DFT results

Ti3S5 (C2/c) | GFN1-xTB (tight binding) | density of electronic states g(E) within roughly 0.4 eV on either side of the Fermi level 2.339 states/eV per atom
6R-tantalum diselenide, under uniaxial strain of -0.5% in the [11-20] direction | HSE06+D3(BJ) | volume per atom 20 Å^3/atom [expt.: unstrained TaSe2 (P63/mmc): volume 21.75 Å³/atom (diffraction)]
TaSi (Cmmm) | LAK | density of electronic states g(E) within roughly 0.2 eV on either side of the Fermi level 0.377 states/eV per atom | mean Fermi velocity ⟨v<sub>F</sub>⟩ 8.872 10⁵ m/s
In<sub>4</sub>Se<sub>3</sub> (tetraindium triselenide) (R-3m, no. 166) | r²SCAN | formation energy per atom -0.5 eV/atom
Ag<sub>2</sub>CuIn<sub>2</sub> (I4mm, no. 107) | AM05 | density of electronic states g(E) within roughly 0.2 eV on either side of the Fermi level 0.277 states/eV per atom
C<sub>6</sub>H<sub>16</sub>I<sub>2</sub>N<sub>2</sub>Pd (C2/c, no. 15), P = 3 GPa | r2SCAN-L | electron band mass 1.09 m0
CaCu4SbAs (Cmmm), at 12 GPa | r²SCAN | optical reflectance for 589 nm light 49.40 % | n at 589 nm 3.634 | extinction coefficient k at 589 nm 2.694 | n at 193 nm 1.653 | extinction coefficient k at 193 nm 1.979
Be<sub>5</sub>Fe (F-43m, no. 216), FM spin arrangement | N12-SX | magnetic moment per atom 0.3 Bohr magnetons per atom
Cr<sub>2</sub>Ir<sub>2</sub>CoNi (Pm, no. 6) | r²SCAN | volume per atom 12 Å^3/atom
Ni6ZnGe (P-6m2) | PBEsol | magnetic moment per atom 0.1 Bohr magnetons per atom
AlSiO<sub>3</sub> (P-31m, no. 162), under uniaxial strain of -1% in the [1-100] direction | HSE06+BSE | energy of the first bright exciton 5.755 eV | BSE refractive index at 589 nm 1.848
MnFe<sub>2</sub>Ni<sub>8</sub> (C2/m, no. 12), under uniaxial strain of +3.6% in the [100] direction | PBEsol | longest Fe–neighbour distance in the first coordination sphere 2.576 Å | mean ε<sub>trans</sub> -1.106 %
Co<sub>4</sub>AgNi (P-6m2, no. 187) | r²SCAN | stiffness matrix element C13 95.36 GPa | stiffness matrix element C33 311.1 GPa | stiffness matrix element C44 49.56 GPa | max. atomic spin moment m<sub>s</sub> 1.933 μB | Poisson's ratio (Voigt–Reuss–Hill average) 0.319 | polycrystalline longitudinal sound velocity 5.530 km/s
Sr<sub>3</sub>V<sub>2</sub>Se<sub>7</sub> (I4/mmm, no. 139) | PBEsol+DMFT | largest screened d-shell local moment in the paramagnetic phase 1.190 μB | largest instantaneous d-shell magnetic moment 2.073 μB | ratio of the quasiparticle effective mass to the band mass 2.132
SnGe2STe2 (P-3m1) | r²SCAN | volume per atom 26 Å^3/atom
YMgAl<sub>4</sub> (F-43m, no. 216) | LDA | density of electronic states g(E) within roughly 0.2 eV on either side of the Fermi level 0.719 states/eV per atom
Au<sub>3</sub>AgBi<sub>2</sub>In<sub>2</sub> (Cm, no. 8) | PBEsol | formation energy per atom 0.0 eV/atom
HfZr<sub>3</sub>Co<sub>4</sub>Pt<sub>4</sub>In<sub>4</sub> (P-43m, no. 215), ++−− spin pattern | HSE06 | magnetic moment per atom 0.0 Bohr magnetons per atom
TiFe<sub>4</sub>Ir (F-43m, no. 216), all spins aligned parallel | HISS | magnetic moment per atom 1.9 Bohr magnetons per atom
Ti2Mn2Co2GaAl (P-4m2) | r²SCAN (remark: doubtful) | polycrystalline longitudinal sound velocity 5.565 km/s | transverse acoustic velocity v<sub>T</sub> in polycrystalline form 2.953 km/s | Debye temperature derived from elastic moduli 412.2 K
V3Hf3GeSi2 (P-62m) | PET-OMat-S (machine-learned potential) | compression modulus 144 GPa
C<sub>8</sub>H<sub>12</sub>N<sub>4</sub> (P-1, no. 2), P = 1 GPa | rVV10 | volume per atom 9 Å^3/atom [expt.: C8H12N4 (P-1) at ambient pressure: volume 9.86 Å³/atom (183 K, diffraction)]
ScAg<sub>3</sub>As<sub>2</sub>O<sub>8</sub> (C2/m, no. 12), (100) plane strained biaxially by +1.6% | MS2 (remark: doubtful) | harmonic mean of the directional hole effective masses 3.892 m0
BaTiO<sub>3</sub> (barium titanate) (P3m1, no. 156) | r²SCAN | harmonic mean of the directional hole effective masses 3.435 m0
NiIn (Cmmm), at 9 GPa | TM | density of electronic states g(E) within roughly 0.4 eV on either side of the Fermi level 0.454 states/eV per atom
Ba3SrGe2O6 (P-3m1) | PBEsol | formation energy per atom -2.4 eV/atom
Mg<sub>3</sub>YLu<sub>2</sub>Rh<sub>2</sub>Au (Amm2, no. 38) | vdW-DF-C09 (remark: doubtful: it includes the strain energy of another functional's geometry) | formation energy per atom -0.6 eV/atom
Sc2NiGa (P4/mmm) | PBEsol (remark: doubtful: differences from other cells or methods may come from unequal k-meshes, smearings or other settings) | stiffness matrix element C44 60.72 GPa
face-centered cubic argon | rVV10 | compression modulus 5 GPa [expt.: bulk modulus 2.7 GPa (solid, temperature above 0 K)]
CuNi<sub>2</sub>Se<sub>4</sub> (C2/m, no. 12), fixed CuFe<sub>2</sub>Se<sub>4</sub> cell | r²SCAN | density of electronic states g(E) within roughly 0.2 eV on either side of the Fermi level 0.595 states/eV per atom
BaNiO2 (#63), +2.4% biaxial strain in (100), no Poisson relaxation | LDA (remark: doubtful) | harmonic mean of the directional hole effective masses 1.567 m0
AuS (gold monosulfide) (Fm-3m, no. 225) | vdW-DF3-opt2 | volume per atom 18 Å^3/atom